Simulation summary

CaO2 (Immm), at 10 GPa by WC -> calculated band gap 1.9 eV
ordered RbIBr0.5Cl0.5 (Cm, No. 8), 1 + 1 superlattice by N12 -> mean electron effective mass 0.90 electron masses
Cs2 H4 Sr1 (I4/mmm, No. 139) by WC -> hole mass (harmonic mean over directions) 1.037 m_e, shear modulus (Hill average) 11.15 GPa, Young's modulus (Hill average) 27.20 GPa, elastic constant C11 38.06 GPa, elastic constant C12 5.06 GPa
Au1 K1 O8 Se2 (P-1, No. 2) by r2SCAN+D3(BJ)-ATM (remark: doubtful) -> hole mass (harmonic mean over directions) 4.403 m_e
As1 Au4 Bi3 Ca4 (Imm2, No. 44) by vdW-DF3-opt2 -> density of states within about 0.4 eV of the Fermi level 0.224 states/eV per atom
Ir2 Ta1 Zr5 (P-4m2, No. 115), on the lattice of Ti5TaIr2 by LAK -> calculated band gap 0.0 eV
Ba3 In4 O9 (R3, No. 146) by r²SCAN -> density 6.829 g/cm³, mean distance to the nearest neighbour 2.255 Å, lattice constant a 5.914 Å, lattice constant c 24.45 Å, mean distance from the In site to its 6 nearest neighbours 2.191 Å
ordered Mg0.5Cd0.5S (P3m1, No. 156) by HSE06+BSE -> refractive index at 589 nm with excitons 2.513
F6 Li2 Ti1 (P-31m, No. 162) by GGA-PBEsol (remark: without LO-TO splitting) -> highest zone-center phonon frequency 593 cm⁻¹
NaO (Cmce) by r²SCAN -> volume 13 Å³ per atom [lab value: NaO (P-62m): volume 12.40 Å³/atom (diffraction)]
Mo1 Nb1 P4 Ta2 (Pmm2, No. 25) by r²SCAN -> formation energy -1.0 eV per atom
Pb6 S5 Se1 (P-3m1, No. 164) by MACE-MPA-0 (machine-learned potential) -> elastic constant C44 35.50 GPa, Poisson's ratio (Hill average) 0.286, longitudinal speed of sound in a polycrystal 3.312 km/s, transverse speed of sound in a polycrystal 1.813 km/s, elastic Debye temperature 198.8 K
ordered Rb0.5K0.5NaSe0.25S0.75 (I4mm, No. 107) by r²SCAN -> volume 28 Å³ per atom
H1 S1 Tb1 (P4/nmm, No. 129) by PBEsol+U -> density of states within about 0.2 eV of the Fermi level 1.807 states/eV per atom, spin polarisation near the Fermi level -95.37 %, largest spin moment on one atom 5.822 μB
Cs3 P1 S3 (R3m, No. 160), -0.75% uniaxial strain along [1-100] by MACE-MPA-0 (machine-learned potential) -> volume 36 Å³ per atom
Al1 V5 (Cmmm, No. 65) by PET-MAD-S 1.6 (machine-learned potential) (remark: without LO-TO splitting) -> highest zone-center phonon frequency 392 cm⁻¹
Cs2 Mg2 S4 Sr1 (C2/m, No. 12), -0.8% biaxial strain in the (001) plane by DD-PBE0 -> calculated band gap 4.6 eV
Mo1 Zn4 Zr1 (F-43m, No. 216), +1% biaxial strain in the (111) plane by HSEsol -> lowest optical phonon at the zone centre (negative if imaginary) 96.51 cm⁻¹
Ag1 B1 O2 (I-42d, No. 122) by rev-vdW-DF2 -> bulk modulus 200 GPa
Ca2PtO4 (Pbam) by vdW-DF-cx -> shear modulus (Hill average) 62.01 GPa, Young's modulus (Hill average) 160.0 GPa, Poisson's ratio (Hill average) 0.290, longitudinal speed of sound in a polycrystal 5.707 km/s, transverse speed of sound in a polycrystal 3.105 km/s
SrAl (Cmcm) by r²SCAN -> density of states within about 0.2 eV of the Fermi level 0.800 states/eV per atom, mean Fermi velocity 3.520 10⁵ m/s
Ge1 Ni5 Sn1 (P4/mmm, No. 123) by HSE -> calculated band gap 0.0 eV
LiNbF6 (C2/m) by r²SCAN (remark: doubtful) -> hole mass (harmonic mean over directions) 3.993 m_e
ordered In0.4Ga0.2Al0.4As (Imm2, No. 44) by GW (G₀W₀@PBEsol) -> calculated band gap 1.3 eV
MgBeZn4Se2Te4 (Cm) by r²SCAN -> volume 26 Å³ per atom
W2AuPd3 (Pmm2), +0.8% uniaxial strain along [001] by GGA-PBEsol (remark: without LO-TO splitting) -> highest zone-center phonon frequency 216 cm⁻¹
Au2 Pt3 Rh3 Zn4 (I4/mmm, No. 139), -1.6% uniaxial strain along [001] by HSE -> density of states within about 0.4 eV of the Fermi level 0.448 states/eV per atom, energy relative to the unstrained cell 0.827 meV/atom, uniaxial stress, positive in tension -0.764 GPa
Ru1 W4 (I4/mmm, No. 139) by GGA-PBEsol -> volume 15 Å³ per atom
Fe1 Li1 O6 Sn2 (R3, No. 146) by HSE (remark: not the ground state) -> formation energy -1.7 eV per atom
Mg2ScAu (P4mm) by PET-OMat-S (machine-learned potential) -> formation energy -0.4 eV per atom
Ga4CO4 (Cmc21) by r²SCAN -> highest zone-centre vibration of the computed cell 806.6 cm⁻¹
Hf2 Si1 (P63/mmc, No. 194) by vdW-DF3-opt2 -> formation energy -0.5 eV per atom [lab value: Hf2 Si1 (I4/mcm): formation enthalpy -188.3 kJ/mol]